Within HISS, the (100) surface of Cd5OS4 [I-4m2] (4.1 Å film) (remark: doubtful: the cells may differ in a second way, such as a distortion that only some of them made, so their differences needn't come from the stated change) is found to have a theoretical electronic band gap of 2.95 eV. Within HSE06+D3, Sn$_2$PtS$_4$Se$_2$ [Cm, #8] is found to have a theoretical electronic band gap of 1.92 eV. NiAl$_6$ [R-3, #148] was studied in MS2, where its theoretical electronic band gap equals 0.00 eV. Ti$_2$NSb [P6$_3$/mmc, #194] was studied in HSE06, where its theoretical electronic band gap equals 0.00 eV. Within rVV10, a 2D sheet of In$_2$ZrSe$_3$ [P2$_1$/m, #11] (1 layer) is found to have a theoretical electronic band gap of 0.33 eV. The (11-20) surface of PtAgBi6 [R-3] (3.5 Å film) was studied in HSE06, where its theoretical electronic band gap equals 0.00 eV. A (010)-oriented surface of Ca$_2$AlGeAs [P2$_1$/m, #11] (12.7 Å film) was studied in HSE06, where its theoretical electronic band gap equals 0.94 eV. The (100) surface of Ru2CoNiAl4 [I4/mmm] (10.4 Å film) was studied in HISS, where its theoretical electronic band gap equals 0.00 eV. A (110)-oriented surface of SrCa$_2$Zn$_3$ [P4/mmm, #123] (5.2 Å film) was studied in HSE06, where its theoretical electronic band gap equals 0.00 eV. Within MS1, Rb$_2$ZrBrCl$_5$ [I4mm, #107] is found to have a theoretical electronic band gap of 3.75 eV. A (110)-oriented surface of NbRhAu [I4mm, #107] (4.7 Å film) was studied in HISS, where its theoretical electronic band gap equals 0.00 eV. Within LDA, β-InSe [P63/mmc] is found to have a theoretical electronic band gap of 0.30 eV. When it is measured, the band gap is 1.34 eV (as the energy of the lowest free exciton, at 17 K, by optical absorption, on a single crystal). Y$_3$PAs$_2$ [Immm, #71] was studied in PBEsol, where its theoretical electronic band gap equals 0.00 eV. Within HISS, a (11-20)-oriented surface of Hf$_2$Ta$_2$CN$_3$ [P-3m1, #164] (7.7 Å film) is found to have a theoretical electronic band gap of 0.00 eV. The (110) surface of chalcopyrite ZnSnN2 [I-42d] (6.7 Å film) was studied in PBEsol, where its theoretical electronic band gap equals 0.67 eV. A (110)-oriented surface of AuSb [Fm-3m, #225] (6.0 Å film) was studied in HSE12s, where its theoretical electronic band gap equals 0.00 eV.